When rhombohedral NaNCO (space group R3m, #160) (+1.5% (0001) biaxial strain) is calculated with PBEsol, the atomic volume is 14.5 Å3/atom. When unstrained NaNCO (R3m) is measured, the volume is 13.93 Å³/atom (diffraction).
We ran PET-OMAD-S (machine-learned potential) on CSi7 (space group P3m1) and found that its atomic volume is 17.4 Å3/atom.
We ran PBEsol on ScGaN2 (space group R-3m) and found that its atomic volume is 10.3 Å3/atom.
When hexagonal close-packed titanium is calculated with PET-OMAD-S (machine-learned potential), the atomic volume is 16.7 Å3/atom. In experiments on it, the volume is 17.66 Å³/atom (diffraction).
When GaBP2 (space group R3m) (+3% uniaxial strain along [11-20]) is calculated with PET-MAD-S 1.6 (machine-learned potential), the atomic volume is 16.0 Å3/atom.
We ran optB86b-vdW on trigonal TaWMoN3 (space group P3m1, #156) and found that its atomic volume is 10.4 Å3/atom.
We ran PET-OMAD-S (machine-learned potential) on tetragonal Hf2Au (space group I4/mmm, #139) (+1.6% (001) biaxial strain) and found that its atomic volume is 20.0 Å3/atom. Experiment gives unstrained Hf2Au (I4/mmm) a volume of 20.19 Å³/atom (diffraction).
When NiAs-type nickel(II) selenide is calculated with PBEsol, the atomic volume is 14.7 Å3/atom. In the lab, it shows a volume of 15.51 Å³/atom (diffraction).
When hcp magnesium metal is calculated with r²SCAN, the atomic volume is 22.6 Å3/atom. In experiments on it, the volume is 23.79 Å³/atom (diffraction).
We ran GFN1-xTB (tight binding) on cubic BAs (space group F-43m) (+3% biaxial strain in the (001) plane) and found that its atomic volume is 13.6 Å3/atom. As measured, unstrained BAs (F-43m) has a volume of 13.63 Å³/atom (diffraction).
When ε-FeSi (space group P213) (at 16 GPa) is calculated with PBEsol, the atomic volume is 10.1 Å3/atom.
When B2 ScRu is calculated with r²SCAN, the atomic volume is 16.3 Å3/atom. In the lab, ScRu (Pm-3m) shows a volume of 16.43 Å³/atom (diffraction).
We ran PBEsol on bcc rubidium and found that its atomic volume is 86.2 Å3/atom. As measured, it has a volume of 88.37 Å³/atom (77 K, diffraction).
When antiperovskite Sr3NSb (space group Pm-3m) (+0.8% biaxial strain in the (111) plane) is calculated with PBEsol, the atomic volume is 27.3 Å3/atom.
We ran PET-OMat-S (machine-learned potential) on WC-type NbN (space group P-6m2) (at 1.5 GPa) and found that its atomic volume is 11.1 Å3/atom. Experiment gives NbN (P-6m2) at ambient pressure a volume of 10.44 Å³/atom (diffraction).
When B2 CaCd (space group Pm-3m) is calculated with PET-OMat-S (machine-learned potential), the atomic volume is 28.6 Å3/atom.